- chalcopyrite AgAlSe$_{2}$: PET-MAD-S 1.6 (machine-learned potential) mean atomic volume 24.6 A^3/atom; vs experiment: volume = 23.83 Å³/atom (diffraction)
- CaCu5 in P6/mmm: CHGNet 0.3.0 (machine-learned potential) mean atomic volume 15.1 A^3/atom
- Na$_{2}$PtH$_{6}$ in #225: DFT-PBEsol mean atomic volume 10.5 A^3/atom
- zinc-blende HgO: DFT (r2SCAN) mean atomic volume 18.0 A^3/atom; vs experiment: HgO (Imm2): volume = 16.13 Å³/atom (diffraction)